{"compound": "Ti3Ga2Al3", "space_group": "Pmmm", "method": "r²SCAN", "3p orbital population per Al atom (occupied states)": 2.2, "occupied Al 3p band center relative to the Fermi level [eV]": -3.82}
{"compound": "monoclinic F5SrW", "space_group": "C2/c, monoclinic", "method": "r2SCAN+U", "band-gap shift per unit pressure [meV/GPa]": 13.5, "calculated volumetric deformation potential of the energy gap [eV]": -0.88, "calculated dE_g^dir/d ln V [eV]": -0.97, "d(log moment)/d(log volume)": 0.06, "bulk modulus [GPa]": 65.4}
{"compound": "cubic Al12Mn", "space_group": "Im-3, cubic", "method": "r²SCAN", "electric field gradient (EFG) V_zz at manganese nuclei [×10²¹ V/m²]": 0.00, "electric field gradient (EFG) V_zz at aluminum nuclei [×10²¹ V/m²]": -1.15, "Al quadrupolar asymmetry parameter η_Q": 0.95, "absolute value of the nuclear quadrupole coupling constant of aluminum [MHz]": 4.07, "highest Al NQR frequency [MHz]": 1.09}
{"compound": "trigonal MgPt2SrZn2", "space_group": "P-3m1, trigonal", "method": "r²SCAN", "real part of the relative permittivity at 633 nm": -4.6, "imaginary part of the dielectric function at 633 nm": 11}
{"compound": "monoclinic CeLi2Se4Y", "space_group": "P2/m, monoclinic", "method": "r²SCAN", "electron effective mass m* [m₀]": 0.65}
{"compound": "trigonal Ca9N2Sb3", "space_group": "P-3m1, trigonal", "method": "r2SCAN+rVV10", "interband ε_2 at 0.5 eV": 15, "interband ε_2 at 0.75 eV": 5.8, "interband ε_2 at 1 eV": 2.0, "interband ε_2 at 1.25 eV": 2.2, "interband ε_2 at 1.5 eV": 6.2, "interband ε_2 at 2 eV": 3.4}
{"compound": "monoclinic Ga2IrLa", "space_group": "P2_1/m, monoclinic", "method": "r²SCAN", "B_0 [GPa]": 87}
{"compound": "rhombohedral CaLaSSe", "space_group": "R3m, rhombohedral", "method": "r2SCAN+rVV10", "reflectance trough wavelength [nm]": 680, "reflectance at the dip minimum [%]": 7}
{"compound": "tetragonal Mg2Pt3Ti", "space_group": "P4/mmm, tetragonal", "method": "r²SCAN", "DOS at E_F with SOC [per eV per atom]": 0.40, "cohesive energy per atom with spin-orbit coupling (SOC) [eV per atom]": 4.83}
{"compound": "monoclinic HgIr2O6", "space_group": "C2/m, monoclinic", "method": "HSE", "magnitude of the largest Ir magnetic moment within atomic spheres [μB]": 0.77, "magnitude of the largest O magnetic moment within atomic spheres [μB]": 0.28}
{"compound": "triclinic Cu3Nb2O8", "space_group": "P-1, triclinic", "method": "r2SCAN+U", "largest sphere-integrated spin magnetisation [μB]": 0.72, "measured": "ordered moment = 0.69 μB (triclinic, polar helicoidal magnetic phase, powder, for Cu, 1.6 K)"}
{"compound": "monoclinic AgAuS2", "space_group": "P2_1/c, monoclinic", "method": "HSE", "calculated band-gap energy [eV]": 0.85}
{"compound": "tetragonal In3NbZr4", "space_group": "I4/mcm, tetragonal", "method": "r²SCAN", "magnetic moment [μ_B/atom]": 0.00}
{"compound": "monoclinic AuIn3Mg6", "space_group": "P2_1/m, monoclinic", "method": "r²SCAN", "N_5d(E_F) of Au in states/(eV·Au atom)": 0.045, "N_5s(E_F) of In in states/(eV·In atom)": 0.094, "N_5p(E_F) of In in states/(eV·In atom)": 0.42}
{"compound": "Ba2NbWN5", "space_group": "Cmc21", "method": "r²SCAN", "electron effective mass along a [m₀]": 0.45, "effective mass of electrons along the crystallographic c axis [m₀]": 4.2, "b-axis electron effective mass [m₀]": 10}
{"compound": "Ti2Ni4GaAl", "space_group": "P-3m1", "method": "r²SCAN", "4p orbital population per Ga atom (occupied states)": 2.7, "occupied Ga 4p band center relative to the Fermi level [eV]": -3.30, "3p orbital population per Al atom (occupied states)": 2.6, "occupied Al 3p band center relative to the Fermi level [eV]": -3.14}